DFT results

Formula & Symmetry & Functional & Lattice constant a [Å] & Lattice constant b [Å] & Lattice constant c [Å] & Cell angle β [degrees] & experiment \\
\hline
Sn2P2S6 & Pc & AM05 & 6.548 & 7.572 & 11.554 & 124.01 & a = 6.529, b = 7.485, c = 11.317 Å (on the paper's own axes) \\